Calculated properties

C3H12BN (R3m), at 3 GPa by HSE06+D3 → mean atomic volume 7 Å^3/atom
Li2ReCl6 (P-31m) by r²SCAN (remark: not the ground state; doubtful: it includes the strain energy of another functional's geometry) → ΔEf -1.4 eV per atom
stibnite Sb2S3 (Pnma), +0.75% biaxial strain in the (100) plane by MACE-MPA-0+D3(BJ) (machine-learned potential) → mean atomic volume 24 Å^3/atom; vs experimental value: unstrained Sb2S3 (Pnma): volume 24.41 Å³/atom (diffraction)
Rb2PbSe2O8 (R-3m) by r²SCAN → elastic Debye temperature θD 259.2 K
V4Cr (R-3m), -3% uniaxial strain along [0001], other dimensions held by MACE-MPA-0 (machine-learned potential) → elastic strain energy 10.79 meV/atom, axial stress under uniaxial loading (tensile positive) -9.189 GPa
Y3Ru2In (P4/mmm) by LDA → mean atomic volume 20 Å^3/atom
Hf2Pt3SSe9 (Cm) by LDA → average electron effective mass 0.59 m0
ScRh4In3 (Pmmm) by r²SCAN → cell parameter a 3.356 Å, b 4.426 Å, c lattice constant 8.874 Å, mass per unit volume 10.09 g/cc, average distance from each atom to its closest neighbor 2.769 Å, shortest Rh–neighbor distance in the first coordination shell 2.765 Å
CdSn5Te6 (C2/m), +3% biaxial strain in the (001) plane by BLYP → mean atomic volume 37 Å^3/atom
Tl2Se (P-3m1) by LDA (remark: doubtful: it relaxed to a cell whose proportions differ from the given one's by over 8%) → c44 23.61 GPa, ν_VRH 0.314, longitudinal wave velocity of the polycrystalline aggregate 2.189 km/s, transverse elastic wave velocity in the polycrystal 1.140 km/s, elastic Debye temperature θD 122.9 K
Nb3Au2 (I4/mmm) by r²SCAN → DOS within ~0.2 eV of EF 0.660 states/eV per atom
AuAlSe2 (I-42d) by AM05 → ΔEf -0.4 eV per atom
CrPd9Au2 (P4/mmm) by r²SCAN → mean atomic volume 15 Å^3/atom
In3PAs2 (Imm2) by r²SCAN → cell parameter a 4.273 Å, b 12.81 Å, c lattice constant 6.036 Å, mass per unit volume 5.278 g/cc, average distance from each atom to its closest neighbor 2.589 Å, shortest P–neighbor distance in the first coordination shell 2.561 Å
W2AlInSe8 (Cm) by AM05 → mean atomic volume 22 Å^3/atom
BaP2HfO6 (R-3) by mBEEF → mean atomic volume 15 Å^3/atom
Li2LuMnSe4 (P2/m) by HSE06 → calculated bandgap energy 0.0 eV
Li2TiF6 (P42/mnm) by evGW@r2SCAN → calculated bandgap energy 11.3 eV
PuIr3B2 (P6/mmm) by r²SCAN → mean atomic volume 13 Å^3/atom
CsUF6 (R-3) by GGA-PBEsol → incompressibility 9 GPa
ordered CdSn0.5Ge0.5P2 (P1) by HSE06 → calculated bandgap energy 0.3 eV
CsKMgPb (Ama2) by WC (remark: doubtful: it includes the strain energy of another functional's geometry) → total energy with respect to the P21/m structure 6.40 meV/atom
Sc4PtPd2Zn (R-3m) by mBEEF → ΔEf -1.0 eV per atom
YbNi2As2 (I4/mmm), +2% biaxial strain in the (100) plane by r²SCAN → mass per unit volume 8.962 g/cc, average distance from each atom to its closest neighbor 2.497 Å, shortest Ni–neighbor distance in the first coordination shell 2.339 Å, largest Ni–ligand distance in the first coordination shell 2.355 Å, ε⊥ (normal to the (100) plane) -1.290 %
Ti2V2C3N (R-3m) by r²SCAN → incompressibility 300 GPa
Ta5Mn2 (C2/m) by MACE-MPA-0 (machine-learned potential) → incompressibility 248 GPa
RhCo3Ni2Ga6 (I4/mmm), +3% biaxial strain in the (110) plane by r²SCAN → magnetization M 0.3 Bohr magnetons per atom
MgTiN2 (P3m1) by DD-r2SCANH → calculated bandgap energy 2.6 eV
SnC9Si2 (P-4m2), +3.6% uniaxial strain along [110] by GGA-PBEsol → mean atomic volume 9 Å^3/atom
Au12Zn3Cu (Im-3m) by GGA-PBEsol (remark: doubtful: the k-mesh, or the interpolation on it, may be too coarse) → DOS within ~0.4 eV of EF 0.330 states/eV per atom
Sr2CdGeN (P21/m) by GGA-PBEsol → ΔEf -0.5 eV per atom
Zr6GeSb2 (P-62m), P-62m order with 42% unlike pairs by rSCAN (remark: doubtful: it includes the strain energy of another functional's geometry) → ΔEf -0.7 eV per atom